First-principles data

| Compound | Space group | System | Theory | Remark | Result | measured |
|---|---|---|---|---|---|---|
| silica (SiO2) | P21, #4 | neutral vacancy on the O sublattice (site 1 of 4), 36-atom cell, O-rich | AM05 | doubtful: it includes the strain energy of another functional's geometry | defect formation enthalpy ΔH_f 4.73 eV | - |
| galaxite (manganese aluminate) | - | Ag at the Mn position, 1 in 8 | GGA-PBE | doubtful: the moment doesn't fit the electron count, so bands are partly filled on this k-mesh | total spin moment m_s of the cell 5.183 μ_B; maximum local spin moment 3.829 μ_B | - |
| Sn2Si2CGe3 | Pmm2, #25 | - | r2SCAN meta-GGA | - | density of states within about 0.4 eV of the Fermi energy 0.088 states/eV per atom | - |
| ordered W0.5Mo0.5S1.5Te0.5 | P3m1, #156 | Nb at the W position, under -1.5% of biaxial strain in the (0001) plane (on the ordered crystal's own axes), 1 in 4 | GGA-PBE | doubtful | total spin moment m_s of the cell 0.000 μ_B; maximum local spin moment 0.000 μ_B | - |
| rutile iridium oxide | - | - | MACE-MPA-0 (machine-learned potential) | - | volume 11.1 Å³/atom | volume 10.68 Å³/atom (diffraction) |
| CrB-type YGe | Cmcm, #63 | (010) slab, 21.5 Å film | GGA-PBEsol | - | surface energy per unit area 1.07 J m-2 | - |
| MoVS4 | P-6m2, #187 | Te at the S position (next to 3 Mo), 1 in 16 | r²SCAN+D3(BJ) | - | density of states within about 0.4 eV of the Fermi energy 0.205 states/eV per atom; spin polarisation in the vicinity of the Fermi level -37.25 %; total spin moment m_s of the cell 3.631 μ_B; maximum local spin moment 0.842 μ_B | - |
| MnPt2Ni9 | P2/m | - | GGA-PBEsol | - | lattice parameter along the a axis 5.054 Å; lattice parameter b 3.567 Å; c lattice constant 7.993 Å | - |